First-principles data

According to r²SCAN+rVV10, Ag$_2$HgSiTe$_3$Se (space group Cm) has a cell volume per atom of 29 Å³/atom.
According to r²SCANh, TlLa12Ag3Ge4S28 (space group P3) has a cell volume per atom of 24 Å³/atom.
According to r²SCANh, Sr24SnGe7O40 (space group Imm2) has a cell volume per atom of 15 Å³/atom.
At the r²SCAN level, ZnGeAsP (space group Cc) shows a cell volume per atom of 21 Å³/atom.
At the r²SCANh level, In$_8$Ga$_{16}$Al$_7$SbO$_{48}$ (space group C2) shows a cell volume per atom of 11 Å³/atom.
At the r²SCAN level, Hg$_2$SeS (space group P$\bar{4}$m2) shows a cell volume per atom of 28 Å³/atom.
According to r²SCAN, Fe15Pt40In (space group P1) has a cell volume per atom of 15 Å³/atom.
According to r²SCAN+rVV10, CsDyMgTe$_3$ (space group Cmcm) has a cell volume per atom of 37 Å³/atom.
According to r²SCAN, MnCoB$_3$ (space group Cmcm) has a cell volume per atom of 8 Å³/atom.
According to r²SCAN+rVV10, Be$_5$Te$_3$Se$_2$ (space group C2) has a cell volume per atom of 20 Å³/atom.
At the r²SCAN level, Hf2CuN (space group Cmcm) shows a cell volume per atom of 14 Å³/atom.
At the HSE level, SrCa$_2$Ti$_2$O$_7$ (space group Cmc2$_1$) shows a cell volume per atom of 12 Å³/atom.
At the r²SCAN level, Ca$_4$V$_2$O$_9$ (space group P$\bar{3}$c1) shows a cell volume per atom of 12 Å³/atom.
At the r²SCAN level, ReRu6Ga5 (space group Cmmm) shows a cell volume per atom of 14 Å³/atom.
At the HSE level, Tl2TiO3 (space group Pnma) shows a cell volume per atom of 20 Å³/atom.
According to r²SCAN, Th3IrSe2 (space group C2/m) has a cell volume per atom of 28 Å³/atom.
At the r²SCAN level, Sr$_2$Cu$_3$ (space group Cmcm) shows a cell volume per atom of 25 Å³/atom.
According to r²SCAN+rVV10, CdBeS$_2$ (space group Pna2$_1$) has a cell volume per atom of 19 Å³/atom.
At the r²SCAN level, FeTi$_{15}$S$_{32}$ (space group C2) shows a cell volume per atom of 20 Å³/atom.
According to HSE06+D3, K2LiAlP2 (space group Ibam) has a cell volume per atom of 21 Å³/atom.
At the r²SCAN level, KSrCeBiO6 (space group P-1) shows a cell volume per atom of 15 Å³/atom.
According to r²SCAN, CaGeN (space group P4/nmm) has a cell volume per atom of 16 Å³/atom.
At the r²SCANh level, MgCdO$_2$ (space group R$\bar{3}$m) shows a cell volume per atom of 11 Å³/atom.
According to r²SCAN+rVV10, Cu$_2$ZrSe$_3$ (space group C2/m) has a cell volume per atom of 21 Å³/atom.
According to r²SCAN+U, PbMg7Mo16O32 (space group I-42m) has a cell volume per atom of 12 Å³/atom.
According to r²SCAN+rVV10, K2TiO3 (space group Pnma) has a cell volume per atom of 18 Å³/atom.
According to r²SCAN, ZrNbTc2 (space group Fm-3m) has a cell volume per atom of 17 Å³/atom.
According to r²SCAN+rVV10, Pr2CoSn4 (space group Amm2) has a cell volume per atom of 25 Å³/atom.
According to r²SCAN, Er$_5$Ge$_3$C (space group P6$_3$/mcm) has a cell volume per atom of 22 Å³/atom.
According to r²SCAN+U, Cu16Mg7VO32 (space group Cm) has a cell volume per atom of 11 Å³/atom.
When Ni2CuSn (Fm-3m) is measured, the volume is 13.05 Å³/atom (diffraction). At the r²SCAN level, Ni2CuSn (space group Fm-3m) shows a cell volume per atom of 13 Å³/atom.
Experimentally, Tl2Ti4O9 (C2/m) has a volume of 13.78 Å³/atom (diffraction). At the r²SCAN+rVV10 level, Tl$_2$Ti$_4$O$_9$ (space group C2/m) shows a cell volume per atom of 14 Å³/atom.